Formula  Space group  System  Method  Remark  Result  measured
K2Na2PBr  P4mm  -  PET-MAD-S 1.6 (machine-learned potential)  -  Voigt–Reuss–Hill shear modulus 8.62 GPa; Young's modulus (Voigt–Reuss–Hill average) 22.02 GPa; elastic modulus C11 39.91 GPa; elastic modulus C12 -1.70 GPa; elastic modulus C13 12.55 GPa; elastic modulus C33 21.93 GPa  -
wurtzite InN  P63mc  at 3 GPa  PBEsol  -  Voigt–Reuss–Hill shear modulus 45.04 GPa; Young's modulus (Voigt–Reuss–Hill average) 121.8 GPa; elastic modulus C11 204.1 GPa; elastic modulus C12 116.2 GPa; elastic modulus C13 98.84 GPa; elastic modulus C33 205.0 GPa  InN (P63mc): C11 225 GPa (film, grazing-incidence inelastic x-ray scattering), C13 108 GPa (film, grazing-incidence inelastic x-ray scattering), C33 265 GPa (film, grazing-incidence inelastic x-ray scattering); InN (P63mc) at ambient pressure: C12 104 GPa (298 K)
Sr2ZnP2  Ibam  -  PET-OMat-S (machine-learned potential)  -  Voigt–Reuss–Hill shear modulus 25.48 GPa; Young's modulus (Voigt–Reuss–Hill average) 65.03 GPa  -
Ti2W2Cu  Cm  -  EAM (force field)  doubtful: it relaxed to a cell whose proportions differ from the given one's by over 8%  Voigt–Reuss–Hill shear modulus 76.35 GPa; Young's modulus (Voigt–Reuss–Hill average) 200.8 GPa; Poisson's ratio from the Hill-averaged bulk and shear moduli 0.315; longitudinal wave velocity of the polycrystalline aggregate 5.073 km s⁻¹; transverse elastic wave velocity in the polycrystal 2.636 km s⁻¹; elastic-constant Debye temperature TD 349.1 K  -
Ga2AlAs3  I-4m2  -  PBEsol  -  Voigt–Reuss–Hill shear modulus 41.69 GPa; Young's modulus (Voigt–Reuss–Hill average) 104.4 GPa; Poisson's ratio from the Hill-averaged bulk and shear moduli 0.253; HV (empirical estimate) 6.295 GPa; longitudinal wave velocity of the polycrystalline aggregate 5.146 km s⁻¹  -
GeSi5C6  P3m1  constrained to the SnSi5C6 lattice  PET-OMAD-S+D3(BJ) (machine-learned potential)  -  Voigt–Reuss–Hill shear modulus 162.1 GPa; Young's modulus (Voigt–Reuss–Hill average) 369.0 GPa; elastic modulus C11 408.2 GPa; elastic modulus C12 77.08 GPa; elastic modulus C13 30.36 GPa; elastic modulus C33 439.1 GPa  -
Cd2HgZn3S6  P3m1  -  Stillinger-Weber (force field)  -  Voigt–Reuss–Hill shear modulus 33.78 GPa; Young's modulus (Voigt–Reuss–Hill average) 88.99 GPa; elastic modulus C11 135.5 GPa; elastic modulus C12 57.25 GPa; elastic modulus C13 53.64 GPa; elastic modulus C33 130.6 GPa  -
CdZnO2  R3m  -  PBEsol  -  Voigt–Reuss–Hill shear modulus 23.83 GPa; Young's modulus (Voigt–Reuss–Hill average) 66.97 GPa; elastic modulus C11 151.5 GPa; elastic modulus C12 90.26 GPa; elastic modulus C13 94.54 GPa; elastic modulus C33 212.9 GPa  -
Na4VO4  I-4  -  PET-OMat-S (machine-learned potential)  -  Voigt–Reuss–Hill shear modulus 16.42 GPa; Young's modulus (Voigt–Reuss–Hill average) 42.44 GPa; elastic modulus C11 47.75 GPa; elastic modulus C12 27.26 GPa; elastic modulus C13 25.33 GPa; elastic modulus C33 55.53 GPa  -
Al6P4SbAs  Cm  -  PET-OMAD-S+D3(BJ) (machine-learned potential)  -  Voigt–Reuss–Hill shear modulus 38.33 GPa; Young's modulus (Voigt–Reuss–Hill average) 98.89 GPa; Poisson's ratio from the Hill-averaged bulk and shear moduli 0.290; HV (empirical estimate) 5.787 GPa; longitudinal wave velocity of the polycrystalline aggregate 6.458 km s⁻¹; transverse elastic wave velocity in the polycrystal 3.511 km s⁻¹  -
GaScO3  R3  -  PET-MAD-S 1.6 (machine-learned potential)  -  Voigt–Reuss–Hill shear modulus 83.09 GPa; Young's modulus (Voigt–Reuss–Hill average) 214.4 GPa; elastic modulus C11 348.8 GPa; elastic modulus C12 138.9 GPa; elastic modulus C13 84.83 GPa; elastic modulus C33 251.1 GPa  -
In3GaSe4  P3m1  -  MACE-MPA-0+D3(BJ) (machine-learned potential)  -  Voigt–Reuss–Hill shear modulus 15.62 GPa; Young's modulus (Voigt–Reuss–Hill average) 40.07 GPa; elastic modulus C11 71.06 GPa; elastic modulus C12 26.84 GPa; elastic modulus C13 11.08 GPa; elastic modulus C33 47.43 GPa  -
cubic LiNbO3  -  -  MACE-MPA-0 (machine-learned potential)  -  Voigt–Reuss–Hill shear modulus 82.26 GPa; Young's modulus (Voigt–Reuss–Hill average) 213.8 GPa; elastic modulus C11 375.4 GPa; elastic modulus C12 78.39 GPa; elastic modulus C44 54.17 GPa; Poisson's ratio from the Hill-averaged bulk and shear moduli 0.299  LiNbO3 (R3c): shear modulus 68 GPa, Young's modulus 170 GPa, Poisson's ratio 0.25
BaPbZr2O6  Fm-3m  -  MACE-MPA-0+D3(BJ) (machine-learned potential)  -  Voigt–Reuss–Hill shear modulus 83.63 GPa; Young's modulus (Voigt–Reuss–Hill average) 214.2 GPa; elastic modulus C11 308.1 GPa; elastic modulus C12 89.80 GPa; elastic modulus C44 69.91 GPa; Poisson's ratio from the Hill-averaged bulk and shear moduli 0.280  -
MgGeN2  R3m  -  PBEsol  -  Voigt–Reuss–Hill shear modulus 70.08 GPa; Young's modulus (Voigt–Reuss–Hill average) 180.1 GPa; elastic modulus C11 261.1 GPa; elastic modulus C12 94.09 GPa; elastic modulus C13 59.95 GPa  -
Hf2Ti2NbN5  Cm  -  MACE-MPA-0 (machine-learned potential)  -  Voigt–Reuss–Hill shear modulus 116.3 GPa; Young's modulus (Voigt–Reuss–Hill average) 303.7 GPa; Poisson's ratio from the Hill-averaged bulk and shear moduli 0.306; longitudinal wave velocity of the polycrystalline aggregate 6.628 km s⁻¹; transverse elastic wave velocity in the polycrystal 3.503 km s⁻¹; elastic-constant Debye temperature TD 527.6 K  -
ScAlO3  R3  R3 order with 71% unlike pairs  rigid-ion Morse (force field)  -  Voigt–Reuss–Hill shear modulus 104.2 GPa; Young's modulus (Voigt–Reuss–Hill average) 270.8 GPa; highest zone-center phonon frequency of the computed cell 859.0 cm-1; energy relative to the ordered R3c structure 22.82 meV/atom  ScAlO3 (perovskite, Pnma): shear modulus 140 GPa (isotropic aggregate value)
In7P5As2  C2  C2 order with 48% unlike pairs  PET-OMAD-S (machine-learned potential)  -  Voigt–Reuss–Hill shear modulus 29.69 GPa; Young's modulus (Voigt–Reuss–Hill average) 76.74 GPa; Poisson's ratio from the Hill-averaged bulk and shear moduli 0.292; HV (empirical estimate) 4.483 GPa; longitudinal wave velocity of the polycrystalline aggregate 4.489 km s⁻¹; transverse elastic wave velocity in the polycrystal 2.431 km s⁻¹  -
wurtzite CdSe  P63mc  -  PBE+D3(BJ)  -  Voigt–Reuss–Hill shear modulus 13.44 GPa; Young's modulus (Voigt–Reuss–Hill average) 37.02 GPa; elastic modulus C11 68.92 GPa; elastic modulus C12 43.89 GPa; elastic modulus C13 36.83 GPa  shear modulus 15.3 GPa, Young's modulus 42 GPa, C11 74.9 GPa (single crystal, 298 K), C12 46.1 GPa (wurtzite), C13 39.26 GPa (wurtzite, single crystal, 298 K, adiabatic)
rock-salt AlAs  Fm-3m  -  GFN1-xTB (tight binding)  -  Voigt–Reuss–Hill shear modulus 34.93 GPa; Young's modulus (Voigt–Reuss–Hill average) 92.84 GPa; energy difference ΔE with respect to the wurtzite phase -87.84 meV/atom; Poisson's ratio from the Hill-averaged bulk and shear moduli 0.329; longitudinal wave velocity of the polycrystalline aggregate 5.179 km s⁻¹; transverse elastic wave velocity in the polycrystal 2.615 km s⁻¹  AlAs (F-43m): shear modulus 42.4 GPa, Young's modulus 116 GPa, Poisson's ratio 0.27, longitudinal speed of sound 5.7 km/s (approximate, derived from GaAs/AlAs superlattice line frequencies with elastic model, along growth axis, Raman folded acoustic phonons)
B2NAs  P3m1  -  PBEsol  -  Voigt–Reuss–Hill shear modulus 113.4 GPa; Young's modulus (Voigt–Reuss–Hill average) 284.5 GPa; elastic modulus C11 321.2 GPa; elastic modulus C12 145.6 GPa; elastic modulus C13 59.80 GPa; elastic modulus C33 584.6 GPa  -
TaW3Si8  Cmmm  -  PET-OMAD-S (machine-learned potential)  -  Voigt–Reuss–Hill shear modulus 157.1 GPa; Young's modulus (Voigt–Reuss–Hill average) 375.3 GPa  -
InGaAs2  P3m1  -  vdW-DF2  doubtful  Voigt–Reuss–Hill shear modulus 23.23 GPa; Young's modulus (Voigt–Reuss–Hill average) 58.25 GPa; elastic modulus C11 71.15 GPa; elastic modulus C12 27.65 GPa; elastic modulus C13 16.66 GPa; elastic modulus C33 91.12 GPa  -
PbSrHf2O6  Pmm2  -  MACE-MPA-0 (machine-learned potential)  -  Voigt–Reuss–Hill shear modulus 69.60 GPa; Young's modulus (Voigt–Reuss–Hill average) 180.6 GPa; Poisson's ratio from the Hill-averaged bulk and shear moduli 0.297; longitudinal wave velocity of the polycrystalline aggregate 5.297 km s⁻¹; transverse elastic wave velocity in the polycrystal 2.844 km s⁻¹; elastic-constant Debye temperature TD 388.3 K  -
MgHgO2  P3m1  -  MACE-MPA-0 (machine-learned potential)  -  Voigt–Reuss–Hill shear modulus 19.60 GPa; Young's modulus (Voigt–Reuss–Hill average) 54.55 GPa; elastic modulus C11 109.5 GPa; elastic modulus C12 61.96 GPa; elastic modulus C13 60.45 GPa; elastic modulus C33 192.9 GPa  -
NbN  I4_1md  -  SevenNet-l3i5 (machine-learned potential)  -  Voigt–Reuss–Hill shear modulus 141.5 GPa; Young's modulus (Voigt–Reuss–Hill average) 360.4 GPa; elastic modulus C11 552.7 GPa; elastic modulus C12 195.7 GPa; elastic modulus C13 134.0 GPa; elastic modulus C33 401.9 GPa  NbN (hexagonal): Young's modulus 480 GPa; NbN (phase not stated): shear modulus 156 GPa (isotropic average)
RuCo3GeSi3  R3  -  PET-OMat-S (machine-learned potential)  -  Voigt–Reuss–Hill shear modulus 93.74 GPa; Young's modulus (Voigt–Reuss–Hill average) 242.6 GPa; elastic modulus C11 316.2 GPa; elastic modulus C12 129.8 GPa; elastic modulus C13 132.8 GPa; elastic modulus C33 344.8 GPa  -
fcc Co  -  -  SevenNet-0 (machine-learned potential)  -  Voigt–Reuss–Hill shear modulus 56.41 GPa; Young's modulus (Voigt–Reuss–Hill average) 146.7 GPa; elastic modulus C11 168.6 GPa; elastic modulus C12 99.54 GPa; elastic modulus C44 78.39 GPa; Poisson's ratio from the Hill-averaged bulk and shear moduli 0.300  Young's modulus 199.7 GPa (β (fcc), 298 K), C11 225 GPa (298 K), C12 160 GPa (298 K), C44 92 GPa (298 K), Poisson's ratio 0.337 (β (fcc), 298 K); Co (P63/mmc): shear modulus 75 GPa
Al2PSb  P-4m2  -  PBE+D4  -  Voigt–Reuss–Hill shear modulus 37.68 GPa; Young's modulus (Voigt–Reuss–Hill average) 95.33 GPa; elastic modulus C11 127.1 GPa; elastic modulus C12 26.69 GPa; elastic modulus C13 49.89 GPa  -
In3Al3AsSb5  P3m1  -  PET-MAD-S 1.6 (machine-learned potential)  -  Voigt–Reuss–Hill shear modulus 24.17 GPa; Young's modulus (Voigt–Reuss–Hill average) 62.20 GPa; elastic modulus C11 83.13 GPa; elastic modulus C12 31.82 GPa; elastic modulus C13 27.96 GPa; elastic modulus C33 96.28 GPa  -
Ba2La2MnO6  I4/mmm  -  PET-OMat-S (machine-learned potential)  -  Voigt–Reuss–Hill shear modulus 50.30 GPa; Young's modulus (Voigt–Reuss–Hill average) 123.6 GPa; elastic modulus C11 158.4 GPa; elastic modulus C12 35.05 GPa; elastic modulus C13 47.76 GPa; elastic modulus C33 110.5 GPa  -
In5AsSb4  R3m  -  PET-OMAD-S (machine-learned potential)  -  Voigt–Reuss–Hill shear modulus 20.68 GPa; Young's modulus (Voigt–Reuss–Hill average) 53.48 GPa; elastic modulus C11 74.68 GPa; elastic modulus C12 27.63 GPa; elastic modulus C13 25.86 GPa; elastic modulus C33 80.21 GPa  -